DFT results

TiIrGe (P-6m2) by GGA-PBEsol → θD from the mean sound velocity 364.6 K [measured: TiIrGe (Pnma): Debye temperature 399 K (polycrystal, calorimetric, T^3 term of low-temperature specific heat)]
Sc2SbS (Pmmn) by GGA-PBEsol → θD from the mean sound velocity 386.4 K
K₂LiAs (Cmcm) by r²SCAN → θD from the mean sound velocity 228.9 K
ZrMn2Cd3 (P4/mmm) by MACE-MPA-0 (machine-learned potential) (remark: doubtful: it relaxed to a cell whose proportions differ from the given one's by over 8%) → θD from the mean sound velocity 243.8 K
LaPd₃Ge (Imma) by r²SCAN → θD from the mean sound velocity 221.7 K
Sc₂InSbO₆ (R3) by GGA-PBEsol → θD from the mean sound velocity 467.9 K
Ir₃AgCu₂Al₂ (Pmmm) by GGA-PBEsol → θD from the mean sound velocity 353.5 K
Sr₂AsBr (R-3m) by LDA → θD from the mean sound velocity 233.7 K
GaAl₃P₃As (R3m), on the lattice of GaAl3P3Sb by r²SCAN → θD from the mean sound velocity 474.1 K
K₄ThSe₄ (C2/m) by HSE03 → θD from the mean sound velocity 165.8 K
CdMg₇S₆Se₂ (P3m1) by GGA-PBEsol → θD from the mean sound velocity 289.7 K
Nb5Pt (C2/m) by r²SCAN → θD from the mean sound velocity 318.1 K
TiTaIrRu₅ (Pmm2) by r²SCAN → θD from the mean sound velocity 427.5 K
Cs₂NiH₅ (P4/mmm) by GGA-PBEsol → θD from the mean sound velocity 237.6 K
NaAgI₆ (P-1) by r²SCAN → θD from the mean sound velocity 88.28 K
Ta3W3Mo2 (Immm) by GGA-PBEsol → θD from the mean sound velocity 348.9 K